[r²SCANh] orthorhombic CsLiSO₄ (cesium lithium sulfate) [No. 62]: average volume per atom = 16.0 Å³/atom; vs measured: volume = 16.19 Å³/atom (diffraction)
[PBE+D3] orthorhombic Be₄Si₂O₇(OH)₂ [No. 36]: average volume per atom = 8.8 Å³/atom; vs measured: volume = 8.94 Å³/atom (diffraction)
[optB88-vdW] mullite-type Bi₂Ga₄O₉: average volume per atom = 13.4 Å³/atom; vs measured: volume = 12.65 Å³/atom (293 K, diffraction)
[PET-OMat (a learned potential that was trained on PBE), at its own relaxed structure and not DFT's] rhombohedral LuCo₃ [No. 166]: average volume per atom = 13.9 Å³/atom
[LAK] orthorhombic Fe₃Al₂Si₄ [No. 63]: average volume per atom = 12.6 Å³/atom; vs measured: volume = 12.81 Å³/atom (293 K, diffraction)
[r²SCAN, at 300 K with vibrations] tetragonal TmPO₄ (thulium phosphate) [No. 141]: average volume per atom = 11.6 Å³/atom; vs measured: volume = 11.62 Å³/atom (diffraction)
[GGA-PBE] matlockite-type barium fluorochloride: average volume per atom = 24.0 Å³/atom; vs measured: volume = 23.25 Å³/atom (diffraction)
[vdW-DF-cx] hexagonal Hg₃AsS₄Cl [No. 186]: average volume per atom = 23.8 Å³/atom
[r²SCAN+D4] orthorhombic KY(TeO₃)₂ [No. 62]: average volume per atom = 17.1 Å³/atom; vs measured: volume = 17.39 Å³/atom (298 K, diffraction)
[vdW-DF3-opt2] beta-gallium(II) sulfide [No. 194]: average volume per atom = 21.8 Å³/atom; vs measured: volume = 21.57 Å³/atom (diffraction)
[PET-OMat (a learned potential that was trained on PBE), at its own relaxed structure and not DFT's] rock-salt europium sulfide: average volume per atom = 25.3 Å³/atom; vs measured: volume = 26.58 Å³/atom (diffraction)
[vdW-DF2] wurtz-stannite copper zinc silicon sulfide: average volume per atom = 20.0 Å³/atom; vs measured: volume = 18.26 Å³/atom (296 K, diffraction)
[PBE+D3] LaFe4Sb12 [Im-3]: average volume per atom = 21.9 Å³/atom
[DFT-LDA] YCl3 [C2/m]: average volume per atom = 28.2 Å³/atom; vs measured: volume = 31.05 Å³/atom (diffraction)
[r²SCAN+rVV10] monoclinic WCl₄ (tungsten tetrachloride) [No. 12]: average volume per atom = 23.0 Å³/atom
[MS2] sulvanite-type copper niobium selenide: average volume per atom = 22.1 Å³/atom
[optB86b-vdW] hexagonal YSi₂ (yttrium disilicide) [No. 191]: average volume per atom = 19.0 Å³/atom; vs measured: volume = 17.71 Å³/atom (diffraction)
[RPBE] perovskite barium stannate: average volume per atom = 15.0 Å³/atom; vs measured: volume = 13.87 Å³/atom (diffraction)
[revPBE+D3] Heusler Ni₂TiGa: average volume per atom = 12.1 Å³/atom; vs measured: volume = 12.71 Å³/atom (diffraction)
[r²SCAN+D4] orthorhombic SrTa₂O₆ (strontium metatantalate) [No. 62]: average volume per atom = 13.1 Å³/atom; vs measured: volume = 13.12 Å³/atom (diffraction)
[PBE+D3] tetragonal Tl₄PbTe₃ [No. 140]: average volume per atom = 32.0 Å³/atom; vs measured: volume = 31.96 Å³/atom (diffraction)
[GGA-PBE] PrH2 [Fm-3m]: average volume per atom = 14.3 Å³/atom; vs measured: volume = 13.80 Å³/atom (diffraction)
[HSE] orthorhombic CaTaO₂N (calcium tantalum oxynitride) [No. 26]: average volume per atom = 12.2 Å³/atom
[vdW-DF2] dolomite CaMg(CO3)2 [R-3]: average volume per atom = 11.2 Å³/atom; vs measured: volume = 10.67 Å³/atom (297 K, diffraction)
[revTPSS] monoclinic La₂O₂(SO₄) (lanthanum oxysulfate) [No. 15]: average volume per atom = 13.8 Å³/atom
[MACE-MPA-0 (a learned potential that was trained on PBE), at its own relaxed structure and not DFT's] B1 thorium monocarbide: average volume per atom = 19.1 Å³/atom
[LAK] melilite-type strontium magnesium disilicate: average volume per atom = 13.9 Å³/atom; vs measured: volume = 13.81 Å³/atom (293 K, diffraction)
[r²SCAN+U] fluorite terbium dioxide, 4f electrons treated as valence: average volume per atom = 12.1 Å³/atom; vs measured: volume = 11.81 Å³/atom (diffraction)
[r²SCAN+D3] cubic HoIr₂ [No. 227]: average volume per atom = 17.4 Å³/atom; vs measured: volume = 17.51 Å³/atom (diffraction)
[LAK] CsCl-type LaMg: average volume per atom = 33.0 Å³/atom; vs measured: volume = 31.05 Å³/atom (diffraction)
[HSE] monoclinic KEuSiS₄ [No. 4]: average volume per atom = 25.9 Å³/atom; vs measured: volume = 24.64 Å³/atom (170 K, diffraction)
[r²SCANh] brucite magnesium hydroxide: average volume per atom = 8.0 Å³/atom; vs measured: volume = 8.20 Å³/atom (diffraction)